Computed values

HfMgO₃ (space group #140) by GGA-PBE (remark: doubtful) -> harmonic mean of the directional hole effective masses 0.911 m_0
K2TaNbO6 (space group R3m), +3% biaxial strain in the (0001) plane by RPBE (remark: doubtful) -> harmonic mean of the directional hole effective masses 1.729 m_0
rock salt HgSe (space group #225) by PET-OMAD-S (machine-learned potential) -> E_form -0.11 eV per atom [experiment: HgSe (F-43m): formation enthalpy = -10.4 kcal/mol (298 K)]
O₄TaY (space group #115) by AM05 (remark: doubtful) -> electron band mass 0.65 m_0
Cd₆S₅Se (space group #156) by r²SCAN -> theoretical E_g (direct) 1.271 eV
HgCl2 (space group I-42d) by GGA-PBE -> theoretical E_g (direct) 2.137 eV [experiment: HgCl2 (Pnma): band gap = 4.4 eV]
GeSe, isolated sheet, +2% uniaxial strain in its plane, at right angles to a shortest lattice vector by r²SCAN -> theoretical E_g (direct) 1.119 eV
BrPb₂Sb (space group #156), +1.5% biaxial strain in the (0001) plane, other dimensions held by GGA-PBE -> electron band mass 0.36 m_0
eta2-AlCu, +0.8% uniaxial strain along [100] by LDA -> mean density of states in a window of roughly ±0.2 eV centred on E_F 0.202 states/eV per atom
GaNbO₆Pb₂ (space group #123), +1% biaxial strain in the (100) plane by SCAN -> theoretical electronic band gap 1.64 eV
Co₂RhRu (space group #10) by GGA-PBEsol (remark: doubtful) -> average band velocity magnitude at E_F 2.228 10⁵ m/s
Mo₂NbNi (space group #225), on the lattice of TiNbMo2 by r²SCAN -> total DOS at the Fermi energy 1.613 states/eV per atom, polycrystalline shear modulus in the Voigt-Reuss-Hill approximation 34.00 GPa, Hill-averaged Young's modulus 95.10 GPa, c11 174.5 GPa, c12 146.7 GPa, c44 60.84 GPa
BP (space group #42) by PBE+D3(BJ) -> volumetric mass density 2.189 g/cm^3, mean distance to the closest neighbouring atom 1.844 Å, unit-cell parameter a 3.201 Å, length of lattice vector b 7.165 Å, unit-cell edge length c 5.528 Å, closest interatomic contact involving boron 1.844 Å [experiment: BP (sphalerite, F-43m): density = 2.97 g/cm³ (theoretical (X-ray) density)]
MgMnS2 (space group C2/m) by HSE -> magnetic moment per atom 0.00 μ_B/atom
BiO₄Y (space group #141) by GGA-PBEsol -> theoretical E_g (direct) 0.821 eV
Hf₂O₆Zr (space group #71) by r²SCAN (remark: doubtful: it includes the strain energy of another functional's geometry) -> E_form -3.71 eV per atom
InCu7O4 (space group P2/m), +3% biaxial strain in the (100) plane, other dimensions held by GGA-PBE -> average of the two in-plane principal stresses (tension taken as positive) 4.358 GPa
ZrNbCN (space group P4/mmm) by rev-vdW-DF2 -> mean atomic volume 11.8 Å3/atom
AlN₃Sc₂ (space group #164), +2% uniaxial strain along [11-20] by HSE -> theoretical E_g (direct) 2.474 eV
WSTe, sheet, -0.5% biaxial strain in its plane by PBE0@PBE (remark: doubtful) -> E_vac − E_CBM 2.48 eV
Ge₂O₈SiZr (space group #44), at 4 GPa by LAK -> theoretical electronic band gap 3.40 eV
HfSeTe, isolated sheet by r²SCAN -> E_vac − E_CBM 4.71 eV
CsCl-type RuTi, +2% uniaxial strain along [001] by LDA -> mean atomic volume 14.0 Å3/atom [experiment: unstrained RuTi (Pm-3m): volume = 14.42 Å³/atom (diffraction)]
GePd₄Si₃ (space group #146) by PET-OMat-S (machine-learned potential) -> E_form -0.36 eV per atom